Crystal & Symmetry & Case & experimental value & Method & Remark & Result \\
\hline
ScTi2Sb & Cmcm & - & - & r2SCAN+rVV10 & the magnetic order is undecided & largest atomic moment 0.60 μB; magnetisation 0.00 T; size of the spin polarisation at Fermi level 0.0 %; lead of parallel spins over the best other order -3 meV per magnetic atom \\
hexagonal K$_3$LuSi$_2$O$_7$ & P6$_3$/mmc & - & - & r2SCAN meta-GGA & - & density 3.86 g/cm³; energy above competing phases -59 meV/atom; cohesive energy 5.71 eV/atom \\
Sr2AlNbO6 & Fm-3m & - & - & r2SCAN+rVV10 & - & formation energy -3.37 eV per atom \\
hexagonal Pt-In-Pb compound Pt$_2$In$_2$Pb & P6$_3$/mmc & - & - & r2SCAN meta-GGA & - & density 12.40 g/cm³; cohesive energy 4.27 eV/atom; states at Fermi level 0.352 per eV per atom \\
La3MgAlS7 & P63 & - & - & r2SCAN meta-GGA & - & theoretical least direct gap 3.02 eV \\
ScInF6 & R-3 & (01-12) surface, against: GaAs & - & HSE06, with the vacuum from r2SCAN+rVV10 & - & ionisation energy by HSE06 12.31 eV; electron affinity by HSE06 3.97 eV \\
CsLa3SbTe & Immm & no spin & - & DFT (PBE) & - & density 5.22 g/cm³; cohesive energy 4.03 eV/atom; states at Fermi level 0.87 per eV per atom \\
monoclinic InHf$_2$TaO$_8$ (indium hafnium tantalum oxide) & C2/c & - & - & r2SCAN meta-GGA & - & formation energy -3.18 eV per atom \\
rhombohedral Cd$_3$(PO$_4$)$_2$ & R-3m & - & - & r2SCAN meta-GGA & - & formation energy -1.97 eV per atom \\
NaAuSn & Pnma & - & - & r2SCAN meta-GGA & - & net magnetic moment 0.00 μB per atom \\
tetragonal PbSbO$_2$I & I4mm & - & PbSbO2I (alloy, I4/mmm): band gap = 2.48 eV (UV/Vis diffuse reflectance) & HSE06 hybrid DFT & - & theoretical band gap 2.21 eV \\
NV⁻ in diamond at (−1, −1, 0)% strain, 2.4% ¹³C & - & - & - & r2SCAN hyperfine tensors & - & nuclear memories per centre 0.940 \\
hexagonal CaCuAs (calcium copper arsenide) & P6$_3$/mmc & - & - & r2SCAN+rVV10 & - & density 5.05 g/cm³; energy above competing phases -86 meV/atom; cohesive energy 4.08 eV/atom \\
tetragonal CdZnSiS$_4$ & I-4 & - & - & DFT (PBEsol) & - & formation energy -0.70 eV per atom \\
tetragonal Dy-Co-Ga compound DyCoGa$_5$ & P4/mmm & interstitial H ($\mathrm{H_{i}}$) & - & r2SCAN meta-GGA & 4f moments left out & binding energy of one added H atom -0.63 eV; volume that one added H atom takes up 4.6 Å³; change of the cell's net moment with one H atom added 0.00 μB \\
TlPb2O2Br & P4/nmm & - & - & DD-r2SCANH with spin-orbit coupling & - & excess of the least direct gap over the band gap by DD-r2SCANH 0.02 eV \\